## HfTi₅N₆ [P6̄m2]
LDA results
electronic density of states near the Fermi level (within about 0.4 eV): 0.371 states/eV per atom

## Au₄Cu₂Ga [I4/mmm]
r2SCAN-L results
remark: doubtful: it includes the strain energy of another functional's geometry
enthalpy of formation: -0.03 eV atom⁻¹

## hexagonal MgB₂, [11̄00]–[112̄0] shear strain: +4.5%
r2SCAN results
remark: without LO-TO splitting
highest-frequency Γ mode without LO–TO splitting: 708 1/cm

## MnCo₂Al₃ [P4/mmm]
r2SCAN results
remark: doubtful
volume: 12.0 Å^3/atom

## BaCa2LaNi [P4/mmm]
OFR2 results
volume: 36.0 Å^3/atom

## Ru₂Ni [P3̄m1], +0.8% isotropic strain within the (0001) plane
r2SCAN results
resistivity ρ at 300 K: 17.3 micro-ohm cm

## InGa₂Al₃As₆ [P3m1], +4.5% equibiaxial strain in (0001), other strain components zero
GFN1-xTB (tight binding) results
lowest ω_opt(Γ) (< 0 if imaginary): 18.91 1/cm

## CaMgSn [P6₃mc]
PBEsol results
electronic density of states near the Fermi level (within about 0.2 eV): 0.147 states/eV per atom
G_Hill: 31.56 GPa
Hill Young's modulus E_H: 75.40 GPa
c11: 93.80 GPa
c12: 32.03 GPa
c13: 19.85 GPa

## MgPb2Sn2Te5 [Imm2]
M06-SX results
computed bandgap: 0.75 eV

## SrAl2P2 [R-3m], on the lattice of SrIn2P2
HSE06 results
computed minimum vertical band gap: 1.081 eV

## Li₂NaInCl₆ [R3], -2.4% isotropic strain within the (101̄0) plane
LDA results
volume: 20.0 Å^3/atom

## ScGaAl [P6̄m2]
PBEsol results
c13: 55.60 GPa
c33: 132.5 GPa
c44: 82.19 GPa
direction-averaged Drude plasma frequency: 4.559 eV
ω_p (basal plane): 3.733 eV
bare c-axis plasma frequency ω_p,c: 5.871 eV

## MoC [Cmcm], external pressure of 8 GPa
PBEsol results
lowest ω_opt(Γ) (< 0 if imaginary): 137.5 1/cm

## Ge₅Si₂C [Cmm2]
PBEsol results
electronic density of states near the Fermi level (within about 0.2 eV): 0.082 states/eV per atom

## BaAgGa3 [I4mm], +2.4% biaxial strain in the (001) plane, other dimensions held
optB88-vdW results
computed bandgap: 0.00 eV

## TaNb3P2N2 [Cm]
PBEsol results
volume: 13.2 Å^3/atom

## Sn₅GeS₂Se₂Te₂ [Cm]
HSE06 results
directionally averaged hole effective mass (harmonic mean): 0.105 m_e

## In₂GaP₃ [P3m1], -0.75% isotropic strain within the (0001) plane
PBEsol+D3(BJ) results
energy relative to the unstrained structure: 1.425 meV per atom
mean in-plane stress (negative in compression): -1.187 GPa

## MoZn3Ga3 [R-3m]
PET-MAD-S 1.6 (machine-learned potential) results
G_Hill: 63.03 GPa
Hill Young's modulus E_H: 155.6 GPa
c11: 199.3 GPa
c12: 68.91 GPa
c13: 41.68 GPa
c33: 178.5 GPa

## HgZnGe2Bi4 [I-4]
SevenNet-l3i5 (machine-learned potential) results
bulk modulus B_0: 35 GPa

## NiGe [P4/nmm]
HISS results
computed bandgap: 0.00 eV

## Zr₃Co [Cmcm], [010]–[001] shear strain: +1.5%
PBEsol results
electronic density of states near the Fermi level (within about 0.2 eV): 1.137 states/eV per atom
energy relative to the unstrained structure: 0.571 meV per atom
shearing stress: 0.642 GPa

## Zr₂S [P6₃/mmc], +1.5% uniaxial strain parallel to [0001]
OFR2 results
electronic density of states near the Fermi level (within about 0.2 eV): 0.474 states/eV per atom
energy relative to the unstrained structure: 3.020 meV per atom
applied uniaxial stress (σ > 0 for tension): 3.153 GPa

## ScTl₂InCl₆ [R3]
LC-ωPBE results
computed minimum vertical band gap: 8.577 eV

## BaPt₃P [P4mm]
vdW-DF2 results
remark: doubtful: it relaxed to a cell whose proportions differ from the given one's by over 8%
volume: 22.2 Å^3/atom

## KNa₃Te₂ [P4̄m2]
AM05 results
remark: doubtful
directionally averaged hole effective mass (harmonic mean): 0.919 m_e

## AlS [P6₃/mmc], external pressure of 1.5 GPa
r2SCAN+D3(BJ) results
lowest ω_opt(Γ) (< 0 if imaginary): 39.20 1/cm

## zinc-blende AlAs
r2SCAN+D4 results
remark: without LO-TO splitting
highest-frequency Γ mode without LO–TO splitting: 362 1/cm
measured: highest zone-centre phonon 363 cm⁻¹ (zinc blende, Raman)

## Ca₂Rh₂Hg [Immm]
PBEsol results
remark: without LO-TO splitting
highest-frequency Γ mode without LO–TO splitting: 217 1/cm

## CsRbNaIrCl₆ [F4̄3m]
WC results
directionally averaged hole effective mass (harmonic mean): 2.453 m_e

## Zn2SnSiN4 [I-4]
BLYP results
computed minimum vertical band gap: 1.461 eV

## Ni₃SnN [Pm3̄m], +1.5% isotropic strain within the (111) plane
HISS results
remark: without LO-TO splitting
highest-frequency Γ mode without LO–TO splitting: 566 1/cm